crystal	symmetry	system	experimental value	theory	volume [A^3/atom]
LuRhPdBi	F-43m	-	-	r2SCAN meta-GGA	19.1
Na₂CrBr₄	C2/m, #12	-	-	r²SCAN+rVV10	27.6
CaF₂·5H₂O	P1, #1	-	-	r²SCAN+D3	8.7
Sm₂CrO₆	C2/c, #15	-	-	DFT (PBE)	13.3
Rb₂ZnSnTe₄	Fddd, #70	-	-	r²SCAN+rVV10	39.8
AuIn₂	P-3m1, #164	-	AuIn2 (Fm-3m): volume = 22.91 Å³/atom (diffraction)	DFT (PBE)	27.6
Ta₄Pt₅Si₄	I4/m, #87	-	-	DFT (PBE)	15.5
TlMnF₄	C2/c, #15	-	-	DFT (PBE)	16.6
C14 Ta₂Ni₃Si	-	-	-	DFT (PBE)	13.1
ZnPtF₆	R-3, #148	-	volume = 12.37 Å³/atom (diffraction)	HSE06 hybrid DFT	13.1
LiAlSi₄O₁₀	P2, #3	-	LiAlSi4O10 (P2/c): volume = 13.25 Å³/atom (diffraction)	r2SCAN meta-GGA	13.3
KTiF₄	P2₁/m, #11	-	-	r²SCAN+U	15.5
HfTa₄C₄N	I4/m, #87	-	-	r2SCAN meta-GGA	11.3
SrAuGe₃	I4mm, #107	-	-	DFT (PBE)	22.4
MoNi	P2₁/m, #11	-	-	r2SCAN meta-GGA	12.9
TiTaN₂	P6₃/mmc, #194	no spin	-	r2SCAN meta-GGA	10.3
Sc₂CdAl	Fm-3m, #225	-	-	r2SCAN meta-GGA	20.6
LaCo₂	R3m, #160	-	-	r2SCAN meta-GGA	16.8
MnTeO₄	Cm, #8	-	-	r2SCAN meta-GGA	11.7
Ta2Os3Ir3	P63/mmc	-	-	DFT (PBE)	15.1
Ba₂MnTcO₆	R3m, #160	-	-	r²SCAN+U	13.3
ZrO₂ (zirconium dioxide)	P4/n, #85	-	ZrO2 (P21/c): volume = 11.74 Å³/atom (diffraction)	r2SCAN meta-GGA	10.9
Y2NiPt	Amm2	-	-	r2SCAN meta-GGA	21.2
BaCr₂P₂	I4/mmm, #139	-	-	r²SCAN+rVV10	20.2